How well do first-principles methods describe Lu8CoIn3 (P63mc)?

Lattice constant c: expt.: 6.798 Å (X-ray powder diffraction) | calculated: GGA-PBE 6.87 Å
Lattice constant a: expt.: 10.117 Å (X-ray powder diffraction) | calculated: GGA-PBE 10.14 Å